First-principles data

Q: What does r²SCAN+U give for CoUO3 (Pnma)?
A: The heat of formation is -2.68 eV atom⁻¹.

When CsCrF4 (P-62m) is measured, the Curie-Weiss temperature is -104 K (magnetic susceptibility).
Task: estimate the r²SCAN+U fit to orders result for CsCrF4 (P-62m).
Answer: Curie–Weiss temperature Θ_CW from exchange parameters fitted to magnetic orderings -73 K

Experiment gives Cu3PSe4 (Pmn21) an optical gap of 1.4 eV (at room temperature, by diffuse reflectance, on a powder).
Q: What does r²SCAN+rVV10 give for Cu3PSe4 (Pmn21)?
A: The calculated band gap E_g is 0.36 eV.

Task: estimate the r²SCAN+rVV10 result for KAgCl2 (P-3m1).
Answer: magnetic moment 0.00 μB/atom

Task: estimate the r²SCAN+U result for Rb2KFeF6 (Fm-3m) (remark: the magnetic order is undecided).
Answer: magnetic moment 0.50 μB/atom

Q: What does HSEsol give for AgCuB2S4 (I-4)?
A: The cell volume per atom is 14.8 Å3/atom.

Q: What does DFT-r2SCAN give for CdMnCr4S8 (F-43m)?
A: The heat of formation is -1.06 eV atom⁻¹.

Task: estimate the r²SCAN+U result for MgVO3 (C2/m).
Answer: heat of formation -2.70 eV atom⁻¹

Task: estimate the DFT-r2SCAN result for Ho3NSe3 (C2/c) (remark: 4f moments left out).
Answer: magnetic moment 0.00 μB/atom

Task: estimate the DFT-HSE06 result for GeO (P4/nmm).
Answer: calculated band gap E_g 1.75 eV

Q: What does r²SCAN+U give for LiNiF4 (Cmm2)?
A: The ρ_calc is 3.83 g cm⁻³.

In experiments on CuNbO3 (C2/m), the volume is 13.54 Å³/atom (diffraction).
Q: What does DFT-r2SCAN give for CuNbO3 (C2/m) (nonmagnetic calculation)?
A: The cell volume per atom is 14.4 Å3/atom.

Task: estimate the DFT-r2SCAN result for Ti2VCo (Fm-3m).
Answer: cell volume per atom 14.3 Å3/atom

Q: What does r²SCANh give for MnTcO3 (R-3)?
A: The calculated smallest valence-to-conduction band separation at the same k-point is 2.45 eV and the ρ_calc is 5.96 g cm⁻³.

Q: What does DFT-r2SCAN give for LiZrPb (P6_3/mmc)?
A: The magnetic moment is 0.00 μB/atom.

Q: What does DFT-r2SCAN give for ScMgSi (I4/mmm)?
A: The elastic shear modulus is 59 GPa and the elastic modulus is 141 GPa.